Calculated properties

Si₇C₄Ge₃ [R3m]
functional: PBE
cell volume per atom: 14.2 A^3/atom

Ti₂CaBaO₆ [Fm-3m], (111) plane strained biaxially by +0.75%
functional: r2SCAN+SOC
cell volume per atom: 12.3 A^3/atom

Sn₃SiO₈ [P2/m], P = 5 GPa
functional: PBEsol
cell volume per atom: 10.8 A^3/atom

AlGa₅P₆ [Cm], (001) plane strained biaxially by +3%
functional: GFN1-xTB (tight binding)
cell volume per atom: 23.1 A^3/atom

RbTl₅Cl₅Br [Pmmm]
functional: PET-OMat-S (machine-learned potential)
cell volume per atom: 35.9 A^3/atom

ZrHfSe₄ [P-4m2]
functional: PBEsol
cell volume per atom: 23.3 A^3/atom

GaAs
functional: PBEsol
cell volume per atom: 22.7 A^3/atom
measured: volume 22.59 Å³/atom (diffraction)

WMoO4 [Cmmm], at 8 GPa
functional: PBE
cell volume per atom: 10.9 A^3/atom

ZnMgO₂ [P3m1], P3m1-type order, 33% pairs of dissimilar atoms
functional: MACE-MPA-0 (machine-learned potential)
cell volume per atom: 12.3 A^3/atom

Ga3PAsSb [P3m1], -1.5% biaxial strain in the (0001) plane
functional: PBEsol
cell volume per atom: 23.1 A^3/atom

BiAgO₂ [P4mm], P = 3 GPa
functional: PBEsol
cell volume per atom: 14.2 A^3/atom

Zn₃Mg₂O₅ [R3m]
functional: MACE-MPA-0 (machine-learned potential)
cell volume per atom: 12.3 A^3/atom

TiZrBa₂O₆ [Amm2], (100) plane strained biaxially by -1%
functional: PET-MAD-S 1.6+D3(BJ) (machine-learned potential)
cell volume per atom: 13.7 A^3/atom

AlAs, (110) plane strained biaxially by +1.6%
functional: GFN1-xTB (tight binding)
cell volume per atom: 22.1 A^3/atom
measured: unstrained AlAs (F-43m): volume 22.67 Å³/atom (diffraction)

V₂CrC₂ [P4/mbm]
functional: PBE
cell volume per atom: 9.1 A^3/atom

hexagonal BaTiO3 [P63/mmc]
functional: PBE
cell volume per atom: 13.5 A^3/atom
measured: volume 13.21 Å³/atom (296 K, diffraction)